## tetragonal GaPO4 (I-4)
HSE06@PBE results
calculated bandgap: 6.80 eV
measured: GaPO4 (P3121): band gap = 7.1 eV

## cubic Cu2S (Pn-3m)
r2SCAN results
C44: 1.75 GPa
VRH Poisson's ratio: 0.488
longitudinal acoustic velocity (polycrystalline average): 4.087 km s⁻¹
polycrystalline transverse sound velocity: 0.631 km s⁻¹
Debye temperature from elastic constants: 79.51 K
measured: Cu2S (α, orthorhombic): Debye temperature = 300 K

## fluorite MgF2 (Fm-3m), -3% uniaxial strain along [110], other dimensions held
vdW-DF-cx results
lowest zone-centre optic mode frequency (negative when imaginary): 292.6 1/cm

## rhombohedral BaTiO3 (R3m)
GW (G0W0@PBE) results
calculated bandgap: 3.92 eV
measured: BaTiO3 (P4mm): band gap = 3.55 eV (polycrystal, optical band gap)